Computed values

DFT (PBEsol) predicts that tetragonal TiWGeSi3 [P4mm] has a cell volume per atom of 14 Å³/atom.
r²SCAN-L gives trigonal MgCdZnO3 [P-3m1] (under uniaxial strain of -2% in the [0001] direction) a cell volume per atom of 11 Å³/atom.
PET-OMat-S (machine-learned potential) gives orthorhombic SiO2 [C2221] a cell volume per atom of 16 Å³/atom. As measured, SiO2 (C2221) has a volume of 15.08 Å³/atom (diffraction).
HSE06+D3(BJ) predicts that Pt2Se3Te [P3m1] (+2% uniaxial strain along [1-100]) has a cell volume per atom of 20 Å³/atom.
optB86b-vdW predicts that tetragonal RuPt2AgAl2 [P-4m2] has a cell volume per atom of 18 Å³/atom.
DFT-LDA gives trigonal AlBP2 [P3m1] a cell volume per atom of 15 Å³/atom.
DFT (r2SCAN) predicts that tetragonal LaPtSn3 [I4mm] has a cell volume per atom of 26 Å³/atom.
hybrid DFT (HSE06) predicts that hexagonal RbAgTe [P63/mmc] has a cell volume per atom of 35 Å³/atom.
PET-OMat-S (machine-learned potential) predicts that CsCl-type RhAl has a cell volume per atom of 14 Å³/atom.
DFT (r2SCAN) predicts that orthorhombic SrN6 [Fddd] (pressure: 2.5 GPa) has a cell volume per atom of 14 Å³/atom.
DFT (PBEsol) gives trigonal RbCdYBr6 [P312] a cell volume per atom of 37 Å³/atom.
SOGGA11 predicts that rhombohedral Ga4Al3As3Sb4 [R3m] has a cell volume per atom of 26 Å³/atom.
r²SCAN+D3(BJ) predicts that monoclinic ordered Hf0.5Ti0.5S3 [Pm] has a cell volume per atom of 19 Å³/atom.
MACE-MPA-0 (machine-learned potential) predicts that Cr3MnGa2 [P4mm] has a cell volume per atom of 13 Å³/atom.
hybrid DFT (HSE06) gives YZnGa2 [P4/mmm] a cell volume per atom of 19 Å³/atom.
rVV10 gives triclinic SbSe2S3F [P1] a cell volume per atom of 25 Å³/atom.